Formula & Space group & experiment & Theory & Result \\
\hline
MgH2P2O7 & C2/c & - & r2SCAN shifted to the HSE06 gap & index of refraction at 589 nm along a principal axis tilted 46° from a 1.56; 589 nm refractive index for polarization 35° off the c-axis 1.56; refractive index nb at 589 nm 1.63 \\
InMn4Nb & F-43m & - & r2SCAN meta-GGA & Mn quadrupolar coupling magnitude 32.8 MHz; position of the highest-frequency peak in the manganese NQR spectrum 9.24 MHz; Vzz at the In nucleus -1.34 ×10²¹ V/m²; electric field gradient asymmetry η at the indium nucleus 0.00; In quadrupolar coupling magnitude 25.0 MHz; position of the highest-frequency peak in the indium NQR spectrum 4.17 MHz \\
C5H7FO4 & P21/c & volume = 9.04 Å³/atom (120 K, diffraction) & r2SCAN+rVV10 & cell volume per atom 8 Å³ per atom \\
BiPd2Y5 & I4/mcm & - & r2SCAN meta-GGA & partial DOS of Y 4d states at EF per eV and Y atom 0.88; partial DOS of Pd 4d states at EF per eV and Pd atom 0.11; partial DOS of Bi 6s states at EF per eV and Bi atom 0.018; partial DOS of Bi 6p states at EF per eV and Bi atom 0.11 \\
SrNaBr2Cl & Cmcm & - & r2SCAN+rVV10 & per-atom electron population of the occupied Br(4p) states 5.8; centroid of the occupied Br 4p PDOS (E_VBM = 0) -1.23 eV; per-atom electron population of the occupied Cl(3p) states 5.8; centroid of the occupied Cl 3p PDOS (E_VBM = 0) -1.78 eV \\
MnTl2RbBr6 & P1 & - & HSE06 hybrid DFT & calculated band gap 0.8 eV \\
Y3Au4Si4 & Immm & - & r2SCAN meta-GGA & C_abs/V of a small sphere in water (400–700 nm) 12 μm²/μm³; C_abs/V of a small sphere in water (700–1350 nm) 4.8 μm²/μm³ \\
RaSrF4 & I41/amd & - & r2SCAN meta-GGA & mean Bader basin volume V_Bader of Ra 27.5 Å^3; mean Bader basin volume V_Bader of Sr 17.1 Å^3; mean Bader basin volume V_Bader of F 16.4 Å^3 \\